Calculated properties

- MgPd2In in Fm-3m: r2SCAN volume per atom 16.7 Å3/atom
- B2 LaMg in Pm-3m: PET-MAD-S 1.6 (machine-learned potential) volume per atom 31.6 Å3/atom; vs experiment: volume = 31.05 Å³/atom (diffraction)